First-principles data

PBE+D4 run on orthorhombic MgHg3ZnTe5 (Imm2, #44), +0.75% (100) biaxial strain (remark: doubtful: so small a gap may close between the k-points) finished: calculated band gap = 0.07 eV
LDA run on tetragonal FeF2 (iron(II) fluoride) (P42/mnm, #136), -1% uniaxial strain parallel to [110] (remark: not the ground state) finished: calculated band gap = 0.00 eV
PBEsol run on orthorhombic IrAl (Pnma, #62) finished: calculated band gap = 0.00 eV
r2SCAN run on hexagonal Mo2SeTe3 (P-6m2, #187), -2% (0001) biaxial strain finished: calculated band gap = 0.36 eV
HSE06 run on Ti2Sn2S7Se (P3m1) finished: calculated band gap = 0.46 eV
PBE run on SnMgO2, free-standing 2D crystal, biaxial strain ε∥ = -2% finished: calculated band gap = 2.13 eV
revPBE run on tetragonal Ba2MnCoO6 (P4/mmm, #123) finished: calculated band gap = 0.00 eV
RPBE run on trigonal GeSi3C3Sn (P3m1, #156), +2% (0001) biaxial strain finished: calculated band gap = 0.00 eV
PBEsol run on PbZnSeTe (R3m) finished: calculated band gap = 0.81 eV
HSE06 run on cubic Cs2AgBiBr6 (cesium silver bismuth bromide) (Fm-3m, #225), -2.4% (001) biaxial strain finished: calculated band gap = 1.85 eV [measured: unstrained Cs2AgBiBr6 (cubic double perovskite, Fm-3m): band gap 2.22 eV (powder, UV-Vis absorption)]
revPBE run on CoInNi (P3m1), on the lattice of CoAgNi finished: calculated band gap = 0.00 eV
PBE run on tetragonal ScVHg (I4mm, #107) (remark: not the ground state) finished: calculated band gap = 0.00 eV